First-principles data

simple cubic tin by DFT-PBEsol (remark: doubtful) -> volume 28 Å³/atom [experimental value: Sn (I41/amd): volume 27.05 Å³/atom (diffraction)]